DFT results

Crystal, Space group, Case, experiment, Method, Result
BaZrN2, P4/nmm, -, -, HSE06 hybrid DFT, E_form -1.38 eV per atom
Ti7N6, R-3, -, -, r2SCAN meta-GGA, E_form -1.86 eV per atom
GaZnAsS, R3m, -, -, r2SCAN meta-GGA, ion-clamped dielectric constant (r²SCAN) 7.91
Mg2Si2As3P, C2, -, -, r2SCAN meta-GGA, bulk modulus 69 GPa
YCBr, C2/m, -, -, anisotropic Eliashberg theory in r2SCAN, "anisotropic Migdal–Eliashberg critical temperature Tc (r²SCAN, SOC-corrected where applicable) 6.4 K"
zinc blende GaN, F-43m, "temperature: 300, grain: 2", GaN (P63mc): thermal conductivity 200 W/(m K) (along c), r2SCAN meta-GGA, c-axis κ_lat at 300 K from first-principles Boltzmann transport (r²SCAN) 223.79 W/(m K)
Sc2MnS4, Fd-3m, -, -, r2SCAN meta-GGA, "absolute ratio of negative- to positive-Grüneisen mode contributions to thermal expansion at 300 K, calculated with r²SCAN 8 %; fully quasi-harmonic mean linear thermal expansivity at T = 300 K computed with r2SCAN 7.8 ×10⁻⁶ K⁻¹"
Ru4Zr3Sc, Im-3m, "wavelength: 1550, thickness: 10", -, r2SCAN meta-GGA, "lowest plasma energy Ep over electric-field directions 5.26 eV; ωp,mid/ωp,max (principal values) 1; optical reflectance for 1550 nm light 74 %; quasi-static Q_LSPR (−ε1/ε2) at 1550 nm 0.95; perceptual lightness L* 76; CIE a* 2"
Sb2Se3, P-3m1, -, "Sb2Se3 (orthorhombic, Pnma): band gap 1.2 eV (0 K, approximate)", HSE06 hybrid DFT, calculated E_gap 0.42 eV
SnZnNa2Se4, I-42m, -, -, "a learned potential, harmonic, on a structure that the potential relaxed and DFT didn't", "lowest zone-center optical phonon frequency (MLIP, imaginary shown as negative) 65 cm^-1; maximum phonon frequency at Γ from a machine-learned interatomic potential (no NAC) 266 cm^-1; lowest phonon frequency at cell-doubling wavevectors from a machine-learning potential (negative if imaginary) 39 cm^-1; largest imaginary phonon frequency from a machine-learning potential (given as negative, 0 if none) 0 cm^-1; MLIP maximum phonon frequency 275 cm^-1; average phonon frequency from a machine-learning interatomic potential 130 cm^-1"
Sn3As2Se, Immm, -, -, r2SCAN meta-GGA, E_form -0.14 eV per atom
Au6Y2Li, I4/mmm, -, -, r2SCAN meta-GGA, ρ_calc 12.80 g/cm³; cohesion energy 4.06 eV per atom; electronic density of states at the Fermi level N(EF) 0.29 per eV per atom
Ga2Si2O7, C2/c, -, -, HSE06 hybrid DFT, calculated direct band gap 5.94 eV; bandgap calculated with spin–orbit coupling (SOC) 5.94 eV; ρ_calc 4.18 g/cm³; decomposition energy (negative if stable) 36 meV per atom
Mo3Ag2Te6, P-31m, -, -, r2SCAN+rVV10, magnetic moment 0.00 μ_B/atom
Nb8NiPTe8, P422, -, -, r2SCAN+rVV10, magnetic moment 0.00 μ_B/atom
GaNaO2, R-3m, temperature: 300, -, "Boltzmann equation in PET-MAD, on a structure that the potential relaxed and DFT didn't", "relative coherence contribution to the lattice thermal conductivity at 300 K (BTE, machine-learned potential) 2.02 %; relative contribution of four-phonon processes to the scattering of heat-carrying modes at 300 K, from the Boltzmann transport equation with a machine-learned potential 5.5 %; κ-weighted median phonon MFP (MLIP, BTE, 300 K) 21.4 nm; κL along a at 300 K (MLIP, BTE) 14.79 W/(m K); κ_lat along the b axis at 300 K from the phonon Boltzmann equation with a machine-learned potential 14.79 W/(m K); lattice thermal conductivity κL in the c direction at 300 K from the phonon BTE with a machine learning interatomic potential 7.97 W/(m K)"
InTe, R3m, -, "InTe (tetragonal TlSe-type, I4/mcm): band gap 0.4 eV (77 K, scanning tunnelling spectroscopy)", r2SCAN+rVV10, calculated E_gap 0.72 eV
(013) Ga6Cu6Mg surface, Immm, -, -, r2SCAN meta-GGA, surface formation energy 1.08 J/m^2
ZnCuMg, Imma, spin-orbit: if heavy, -, "phonons alone in r2SCAN, at 300 K", "resistivity due to electron-phonon scattering at 300 K 5.17 micro-ohm cm; electronic mean free path ℓ at T = 300 K from r²SCAN, with any spin–orbit coupling correction included 26.1 nm"
Cu6Zn2Al, Cmmm, -, -, r2SCAN meta-GGA, E_form -0.14 eV per atom
MoTaCN, P3m1, spin-orbit: if heavy, -, "the Boltzmann equation for a metal (r2SCAN, scaled by Ziman's formula, with PBEsol's spin-orbit correction)", electron-phonon resistivity at 77 K in the Ziman approximation 2.41 micro-ohm cm
Na3Li2SrNbNiAs4, P1, -, -, r2SCAN meta-GGA, E_form -0.76 eV per atom
Bi2O2(SO4), C2/c, (101) surface, -, r2SCAN meta-GGA, surface formation energy 0.47 J/m^2
TiCdO3, Pmc21, -, -, "HSE06, on the structure from r2SCANh", ion-clamped dielectric constant from the HSE06 hybrid functional 5.51
ScC, P-62m, -, -, r2SCAN meta-GGA, atomic volume 12.4 A^3/atom
ordered Sc1.5In0.5N, P63/mmc, -, -, "r2SCAN, from the Fermi surface", average Drude plasma frequency 4.11 eV
Na4Ba3SrTi4Ta4O24, Cm, -, -, r2SCAN+rVV10, magnetic moment 0.00 μ_B/atom
TiHfO2S2, P21, -, -, r2SCAN+rVV10, E_form -2.60 eV per atom
ZnSi3P2, I-4m2, -, -, HSE06 hybrid DFT, atomic volume 19.5 A^3/atom
ZrHf2N2, R3m, -, -, HSE06 hybrid DFT, calculated E_gap 0.00 eV
In2Ni3Se, P-6m2, -, -, r2SCAN+rVV10, E_form -0.18 eV per atom
RuTcCaGe2, I-4m2, -, -, r2SCAN meta-GGA, bulk modulus 112 GPa